First-principles data

PdAu, thin film exposing the (110) face, ~10 Å slab cut parallel to {100} of the cubic parent structure, with Ag occupying the outermost Au sites / LDA / work function φ: 5.27 eV
Zr₂TiN₃ in No. 164, (10-10) surface plane, film 10.9 angstroms in thickness / GGA-PBEsol / work function φ: 3.60 eV
Al₄P₃As in No. 8 / PBE0@PBE / calculated bandgap: 2.78 eV
LiAl₃ in No. 139, (100) surface plane, film 6.1 angstroms in thickness / GGA-PBE / average nearest-neighbour interatomic distance: 2.786 angstrom / slab thickness d between the centres of the outermost atoms: 4.444 angstrom / smallest interatomic separation: 2.715 angstrom
NiFe in Pmma / r²SCAN / mean atomic volume: 11.3 Å^3/atom [observed: NiFe (P4/mmm): volume 11.49 Å³/atom (diffraction)]
TiNbC₂ in No. 123 / GGA-PBE (remark: doubtful: it includes the strain energy of another functional's geometry) / energy of mixing ΔE_mix (reference states: TiC and NbC, both in space group Fm-3m): -25.70 meV per atom
Na₂PtH₆ in No. 225, (110) surface plane, film 10.2 angstroms in thickness / HSE06@PBE / ionization potential (IP): 6.94 eV
Cd4Hg2SSe5 in P3m1, Cl substituting for Se (site 5 of 5), 1 in 15 / LDA / substitution energy E_sub: -0.17 eV
Hg₃Zn₂Te₅ in No. 44 / MACE-MPA-0 (machine-learned potential) / elastic Debye temperature θD: 158.9 K
rocksalt InSe, (110) surface plane, film 6.3 angstroms in thickness / r²SCAN / calculated bandgap: 0.00 eV [observed: bulk InSe (hexagonal): band gap 1.32 eV (30 K)]
Al₄Sb₃P in No. 111, neutral vacant Al site, biaxially strained by -1% in the (001) plane, supercell of 32 atoms, pure-element chemical potentials / GGA-PBEsol / energy of formation: 2.50 eV
rock-salt YSb in Fm-3m, Sn substituting for Sb, 25% Sn / GGA-PBE / N(E) within ~0.4 eV of EF: 0.353 states/eV per atom